1. Zn2MgSe3 in Imm2, No. 44: HSE06@PBE computed band gap 2.71 eV
2. Sn3SSeTe in I4mm: PBEsol computed band gap 0.00 eV
3. NaLiTaNbO6 in R3, -0.8% biaxial strain in the (0001) plane: HSE06@PBE computed band gap 5.16 eV
4. ZnMgSiO4 in Imma, No. 74, uniaxially strained by +1.2% along [001]: PBEsol computed band gap 3.10 eV
5. PbAu2S3 in Cc, No. 9, ε = +1% along [010], all other strain components zero: PBE computed band gap 0.30 eV
6. Pt2Sn2S4Te3Se, two-dimensional (2D) nanosheet: PBEsol (remark: doubtful: the gap is so narrow that the bands may be crossed or inverted) computed band gap 0.03 eV
7. WSnO5 in Pm, No. 6: GW (G₀W₀@PBE) computed band gap 1.67 eV
8. wurtzite aluminum arsenide, ε = -3.6% along [11-20], all other strain components zero: GW (G₀W₀@PBE) computed band gap 2.06 eV; vs measured: unstrained AlAs (F-43m): band gap = 2.23 eV (4 K)